DFT results

compound & symmetry & system & functional & result & experiment \\
\hline
CaCuH$_{2}$ & P4/mmm, no. 123 & - & PET-OMAD, harmonic (on a structure that the potential relaxed and DFT didn't) & frequency of the softest zone-centre optic mode with a machine-learning interatomic potential (negative when imaginary) 177 1/cm; ML-potential frequency of the top Gamma-point phonon excluding the LO shift 1076 1/cm; lowest phonon frequency at cell-doubling wavevectors from a machine-learning potential (negative if imaginary) -42 1/cm; MLIP minimum phonon frequency ω$_{min}$ (negative if imaginary, otherwise 0) -42 1/cm; highest phonon frequency from a machine-learned interatomic potential 1079 1/cm & - \\
Hf3ZrH4 & Cmmm & element: H & a learned potential, harmonic, on a structure that the potential relaxed and DFT didn't & frequency of the softest zone-centre optic mode with a machine-learning interatomic potential (negative when imaginary) 98 1/cm; ML-potential frequency of the top Gamma-point phonon excluding the LO shift 1381 1/cm; lowest phonon frequency at cell-doubling wavevectors from a machine-learning potential (negative if imaginary) 60 1/cm; MLIP minimum phonon frequency ω$_{min}$ (negative if imaginary, otherwise 0) 0 1/cm; highest phonon frequency from a machine-learned interatomic potential 1392 1/cm; average phonon frequency from a machine-learning interatomic potential 712 1/cm & - \\
Ho5O7Cl & R-3m & - & a learned potential, harmonic, on a structure that the potential relaxed and DFT didn't & frequency of the softest zone-centre optic mode with a machine-learning interatomic potential (negative when imaginary) 19 1/cm; ML-potential frequency of the top Gamma-point phonon excluding the LO shift 534 1/cm; lowest phonon frequency at cell-doubling wavevectors from a machine-learning potential (negative if imaginary) 5 1/cm; MLIP minimum phonon frequency ω$_{min}$ (negative if imaginary, otherwise 0) 0 1/cm; highest phonon frequency from a machine-learned interatomic potential 601 1/cm; average phonon frequency from a machine-learning interatomic potential 289 1/cm & - \\
LiBH$_{4}$ & P2$_{1}$3, no. 198 & - & a learned potential, harmonic, on a structure that the potential relaxed and DFT didn't & frequency of the softest zone-centre optic mode with a machine-learning interatomic potential (negative when imaginary) 18 1/cm; ML-potential frequency of the top Gamma-point phonon excluding the LO shift 2502 1/cm; lowest phonon frequency at cell-doubling wavevectors from a machine-learning potential (negative if imaginary) 67 1/cm; MLIP minimum phonon frequency ω$_{min}$ (negative if imaginary, otherwise 0) 0 1/cm; highest phonon frequency from a machine-learned interatomic potential 2504 1/cm; average phonon frequency from a machine-learning interatomic potential 1010 1/cm & - \\
Na$_{3}$PO$_{4}$ & Ccc2, no. 37 & - & a learned potential, harmonic, on a structure that the potential relaxed and DFT didn't & frequency of the softest zone-centre optic mode with a machine-learning interatomic potential (negative when imaginary) 29 1/cm; ML-potential frequency of the top Gamma-point phonon excluding the LO shift 1066 1/cm; lowest phonon frequency at cell-doubling wavevectors from a machine-learning potential (negative if imaginary) 39 1/cm; MLIP minimum phonon frequency ω$_{min}$ (negative if imaginary, otherwise 0) 0 1/cm; highest phonon frequency from a machine-learned interatomic potential 1114 1/cm; average phonon frequency from a machine-learning interatomic potential 399 1/cm & - \\
BaSrHf2O6 & Cmcm & - & a learned potential, harmonic, on a structure that the potential relaxed and DFT didn't & frequency of the softest zone-centre optic mode with a machine-learning interatomic potential (negative when imaginary) 41 1/cm; ML-potential frequency of the top Gamma-point phonon excluding the LO shift 832 1/cm; lowest phonon frequency at cell-doubling wavevectors from a machine-learning potential (negative if imaginary) 57 1/cm; MLIP minimum phonon frequency ω$_{min}$ (negative if imaginary, otherwise 0) 0 1/cm; highest phonon frequency from a machine-learned interatomic potential 832 1/cm; average phonon frequency from a machine-learning interatomic potential 294 1/cm & - \\
Bi$_{4}$Re$_{2}$O$_{13}$ & P-1, no. 2 & - & a learned potential, harmonic, on a structure that the potential relaxed and DFT didn't & frequency of the softest zone-centre optic mode with a machine-learning interatomic potential (negative when imaginary) 34 1/cm; ML-potential frequency of the top Gamma-point phonon excluding the LO shift 997 1/cm; lowest phonon frequency at cell-doubling wavevectors from a machine-learning potential (negative if imaginary) 15 1/cm; MLIP minimum phonon frequency ω$_{min}$ (negative if imaginary, otherwise 0) 0 1/cm; highest phonon frequency from a machine-learned interatomic potential 998 1/cm; average phonon frequency from a machine-learning interatomic potential 333 1/cm & - \\
Hf$_{2}$OsGe$_{2}$ & P4/mbm, no. 127 & element: Ge, at: Z & a learned potential, harmonic, on a structure that the potential relaxed and DFT didn't & frequency of the softest zone-centre optic mode with a machine-learning interatomic potential (negative when imaginary) -45 1/cm; ML-potential frequency of the top Gamma-point phonon excluding the LO shift 296 1/cm; lowest phonon frequency at cell-doubling wavevectors from a machine-learning potential (negative if imaginary) 36 1/cm; MLIP minimum phonon frequency ω$_{min}$ (negative if imaginary, otherwise 0) -45 1/cm; highest phonon frequency from a machine-learned interatomic potential 307 1/cm; lowest phonon at Z (negative if imaginary) by a learned potential 52 cm⁻¹ & - \\
ordered Ba$_{0.5}$Sr$_{0.5}$AuSb & P-6m2, no. 187 & - & PET-MAD, harmonic, on a structure that the potential relaxed and DFT didn't & frequency of the softest zone-centre optic mode with a machine-learning interatomic potential (negative when imaginary) 43 1/cm; ML-potential frequency of the top Gamma-point phonon excluding the LO shift 144 1/cm; lowest phonon frequency at cell-doubling wavevectors from a machine-learning potential (negative if imaginary) 28 1/cm; MLIP minimum phonon frequency ω$_{min}$ (negative if imaginary, otherwise 0) 0 1/cm; highest phonon frequency from a machine-learned interatomic potential 168 1/cm; average phonon frequency from a machine-learning interatomic potential 90 1/cm & - \\
In4S5 & Pm & element: In & PET-OMAD, harmonic, on a structure that the potential relaxed and DFT didn't & frequency of the softest zone-centre optic mode with a machine-learning interatomic potential (negative when imaginary) 43 1/cm; ML-potential frequency of the top Gamma-point phonon excluding the LO shift 353 1/cm; lowest phonon frequency at cell-doubling wavevectors from a machine-learning potential (negative if imaginary) -10 1/cm; MLIP minimum phonon frequency ω$_{min}$ (negative if imaginary, otherwise 0) -10 1/cm; highest phonon frequency from a machine-learned interatomic potential 363 1/cm & - \\
LaRu$_{2}$Ge$_{2}$ & I4/mmm, no. 139 & element: Ge & a learned potential, harmonic, on a structure that the potential relaxed and DFT didn't & frequency of the softest zone-centre optic mode with a machine-learning interatomic potential (negative when imaginary) 111 1/cm; ML-potential frequency of the top Gamma-point phonon excluding the LO shift 288 1/cm; lowest phonon frequency at cell-doubling wavevectors from a machine-learning potential (negative if imaginary) 78 1/cm; MLIP minimum phonon frequency ω$_{min}$ (negative if imaginary, otherwise 0) 0 1/cm; highest phonon frequency from a machine-learned interatomic potential 289 1/cm; average phonon frequency from a machine-learning interatomic potential 174 1/cm & - \\
Ba$_{4}$As$_{2}$O & I4mm, no. 107 & element: Ba & PET-OMAD, harmonic (on a structure that the potential relaxed and DFT didn't) & frequency of the softest zone-centre optic mode with a machine-learning interatomic potential (negative when imaginary) 30 1/cm; ML-potential frequency of the top Gamma-point phonon excluding the LO shift 254 1/cm; lowest phonon frequency at cell-doubling wavevectors from a machine-learning potential (negative if imaginary) -23 1/cm; MLIP minimum phonon frequency ω$_{min}$ (negative if imaginary, otherwise 0) -23 1/cm; highest phonon frequency from a machine-learned interatomic potential 388 1/cm & - \\
Mg$_{2}$RhH$_{6}$ & Fm-3m, no. 225 & - & PET-MAD, harmonic (on a structure that the potential relaxed and DFT didn't) & frequency of the softest zone-centre optic mode with a machine-learning interatomic potential (negative when imaginary) 110 1/cm; ML-potential frequency of the top Gamma-point phonon excluding the LO shift 1770 1/cm; lowest phonon frequency at cell-doubling wavevectors from a machine-learning potential (negative if imaginary) -133 1/cm; MLIP minimum phonon frequency ω$_{min}$ (negative if imaginary, otherwise 0) -133 1/cm; highest phonon frequency from a machine-learned interatomic potential 1834 1/cm & - \\
Na$_{2}$C$_{2}$O$_{4}$ & I4$_{1}$/amd, no. 141 & - & a learned potential, harmonic, on a structure that the potential relaxed and DFT didn't & frequency of the softest zone-centre optic mode with a machine-learning interatomic potential (negative when imaginary) 116 1/cm; ML-potential frequency of the top Gamma-point phonon excluding the LO shift 1623 1/cm; lowest phonon frequency at cell-doubling wavevectors from a machine-learning potential (negative if imaginary) 73 1/cm; MLIP minimum phonon frequency ω$_{min}$ (negative if imaginary, otherwise 0) 0 1/cm; highest phonon frequency from a machine-learned interatomic potential 1699 1/cm; average phonon frequency from a machine-learning interatomic potential 547 1/cm & Na2C2O4 (P21/c): highest zone-centre phonon 1643 cm⁻¹ (Raman microprobe) \\
Mg$_{2}$InSbN$_{4}$ & Pmn2$_{1}$, no. 31 & - & a learned potential, harmonic, on a structure that the potential relaxed and DFT didn't & frequency of the softest zone-centre optic mode with a machine-learning interatomic potential (negative when imaginary) 91 1/cm; ML-potential frequency of the top Gamma-point phonon excluding the LO shift 725 1/cm; lowest phonon frequency at cell-doubling wavevectors from a machine-learning potential (negative if imaginary) 74 1/cm; MLIP minimum phonon frequency ω$_{min}$ (negative if imaginary, otherwise 0) 0 1/cm; highest phonon frequency from a machine-learned interatomic potential 780 1/cm; average phonon frequency from a machine-learning interatomic potential 399 1/cm & - \\
BiGaO$_{3}$ & Pmc2$_{1}$, no. 26 & - & a learned potential, harmonic, on a structure that the potential relaxed and DFT didn't & frequency of the softest zone-centre optic mode with a machine-learning interatomic potential (negative when imaginary) 31 1/cm; ML-potential frequency of the top Gamma-point phonon excluding the LO shift 719 1/cm; lowest phonon frequency at cell-doubling wavevectors from a machine-learning potential (negative if imaginary) 18 1/cm; MLIP minimum phonon frequency ω$_{min}$ (negative if imaginary, otherwise 0) 0 1/cm; highest phonon frequency from a machine-learned interatomic potential 755 1/cm; average phonon frequency from a machine-learning interatomic potential 326 1/cm & - \\